Formula & Symmetry & System & Functional & Remark & Result & observed \\
\hline
Cs2TeCl4I2 & I4/mmm, no. 139 & - & LDA (VWN) & - & theoretical minimum direct band gap 1.973 eV & - \\
Cs2HgGeSe4 & I-42m, no. 121 & -3.6% strain applied along the [110] axis & r²SCAN+rVV10+SOC & - & theoretical minimum direct band gap 1.942 eV & - \\
LiVF6 & C2/m, no. 12 & -1.2% strain applied along the [001] axis & HSE06 & - & theoretical minimum direct band gap 4.948 eV & - \\
ordered Cd0.25Zn0.75Se0.5Te0.5 & R3m, no. 160 & - & HSE06 & - & theoretical minimum direct band gap 0.896 eV; hole effective mass (harmonic mean over directions) 0.308 m_e & - \\
ordered Sc0.25In0.25Ga0.5N & Cm, no. 8 & - & PBEsol & - & theoretical minimum direct band gap 1.712 eV & - \\
Sc2YAl2N5 & R3m, no. 160 & - & HISS & - & theoretical minimum direct band gap 2.784 eV & - \\
LiNbO3-type lithium tantalate & - & - & r2SCAN & - & theoretical minimum direct band gap 4.382 eV & smallest direct gap 4.9 eV (298 K) \\
CaInO2Cl & C2/m, no. 12 & - & HSE06 & - & theoretical minimum direct band gap 4.599 eV & - \\
ordered ZrTa0.5Nb0.5O4F & P2, no. 3 & - & DD-RSH-CAM & - & theoretical minimum direct band gap 6.316 eV & - \\
KNaTeBr6 & P312, no. 149 & +0.5% strain applied along the [11-20] axis & B3PW91 & - & theoretical minimum direct band gap 3.725 eV & - \\
Cs2RbTlCl4 & I4/mmm, no. 139 & +1% strain applied along the [001] axis & HSE06 & - & theoretical minimum direct band gap 4.984 eV; E_strained − E_unstrained 0.355 meV/atom; σ (uniaxial, tension positive) 0.278 GPa & - \\
ZnHgSn2P3Sb & P1 & - & HSE06 & - & theoretical minimum direct band gap 0.598 eV; hole effective mass (harmonic mean over directions) 0.123 m_e & - \\
CuGaSeTe & I2_12_12_1, no. 24 & +2.4% biaxial strain parallel to (100), zero out-of-plane strain & PBEsol0 & - & theoretical minimum direct band gap 1.480 eV & CuGaSeTe (I-42d): band gap 1.4 eV (film, optical transmittance and reflectance) \\
Tl2HSBr & P21/m & -2% uniaxial strain along [100] & RS-DDH & - & theoretical minimum direct band gap 2.720 eV & - \\
ordered KZnAs0.5Sb0.5 & P-6m2, no. 187 & - & r2SCAN & doubtful: the gap is so narrow that the bands may be crossed or inverted & theoretical minimum direct band gap 0.047 eV & - \\
HfSSe & P3m1, no. 156 & biaxial ε_∥ = +2%, (0001) plane & HSE12s & - & theoretical minimum direct band gap 2.021 eV & - \\